DFT results

FeCo2Ge (P4/mmm) | vdW-DF (remark: doubtful: it includes the strain energy of another functional's geometry) | formation energy from the elements 0.1 eV/atom [experiment: FeCo2Ge (Fm-3m): formation enthalpy = -46 kJ/mol (give or take 0.022, at 298 K, by direct synthesis calorimetry)]
rhombohedral GaBAs$_{2}$ (R3m) | PBEsol | formation energy from the elements 0.0 eV/atom